Formula & Space group & Case & expt. & Method & Calculated E$_{g}$ [eV] \\
\hline
Ca3P2 & Pnma & start: r²SCAN & - & GW (G₀W₀@r²SCAN) & 2.09 \\
AsPS$_{3}$ & #160 & - & - & HSE06 & 1.13 \\
LiYSeCl$_{2}$ & #63 & - & - & r²SCAN & 2.57 \\
Na$_{4}$Mg$_{5}$Se$_{5}$Cl$_{4}$ & #31 & - & - & r²SCAN & 2.92 \\
CuRhBr$_{4}$ & #10 & - & - & r²SCAN+rVV10 & 0.00 \\
PNS$_{2}$ & #5 & - & - & r²SCAN+rVV10 & 2.04 \\
cubic cesium calcium tribromide & - & - & - & r²SCAN+D3 & 5.26 \\
BaSn$_{2}$V$_{2}$O$_{8}$ & #166 & - & - & HSE06 & 3.18 \\
Janus SnSeS & #156 & - & SnSeS (alloy, P-3m1): band gap = 1.59 eV (nanostructure, diffuse reflectance) & DD-r²SCANH with spin-orbit coupling & 1.71 \\
ordered Bi$_{2}$Te$_{2.5}$S$_{0.5}$ & #187 & - & - & HSE06+D3 & 0.29 \\
Hf$_{3}$Nb$_{4}$Pt & #99 & - & - & r²SCAN & 0.00 \\
beta-bismuth(I) iodide & #12 & - & band gap = 0.12 eV (at 316 K, by angle-resolved photoemission, on a single crystal) & HSE06 & 1.12 \\
Cs3Ga3As4O12 & P-43m & - & - & HSE06 & 4.50 \\
CaLa$_{2}$O$_{3}$Te & #12 & - & - & DD-r²SCANH with spin-orbit coupling & 3.47 \\
HfZrSe$_{3}$S$_{3}$ & #6 & - & - & r²SCAN+rVV10 & 0.69 \\
KSnAs & #31 & - & KSnAs (P63mc): band gap = 0.65 eV (powder, diffuse reflectance) & r²SCAN & 0.41 \\
K$_{3}$AgCl$_{2}$ & #164 & - & - & HSE06 & 1.55 \\
Li2CuNbS4 & P31 & - & - & HSE06 & 3.04 \\
Tl$_{2}$PtAs$_{2}$S$_{6}$ & #147 & - & - & rev-vdW-DF2 & 0.70 \\
Ba$_{3}$TiO$_{5}$ & #140 & - & - & HSE06 & 4.13 \\
Cs$_{2}$SiP$_{2}$ & #72 & - & - & GW (G₀W₀@r²SCAN) & 2.56 \\
LiBiSiO$_{5}$ & #9 & - & - & r²SCAN & 1.42 \\
AgBiTi$_{2}$O$_{6}$ & #146 & - & - & HSE06 & 3.80 \\
KAu(IO$_{3}$)$_{4}$ & #5 & - & - & DD-r²SCANH with spin-orbit coupling & 4.69 \\
Ag$_{10}$Te$_{4}$Br$_{3}$ & #63 & - & - & r²SCAN & 1.10 \\
YThSbTe & #123 & - & - & r²SCAN & 0.00 \\
CoMoN2 & P63/mmc & - & - & r²SCAN & 0.05 \\
CaAg$_{2}$Cl$_{4}$ & #65 & - & - & DD-r²SCANH with spin-orbit coupling & 4.21 \\
Mg$_{3}$O$_{2}$(OH)$_{2}$ & #164 & - & - & HSE06 & 6.00 \\
LiLuIn2 & Fm-3m & - & - & r²SCAN & 0.00 \\
InNbO4 & P2/c & start: r²SCAN & - & GW (G₀W₀@r²SCAN) & 5.03 \\
YThTe$_{4}$I & #38 & - & - & r²SCAN+rVV10 & 0.00 \\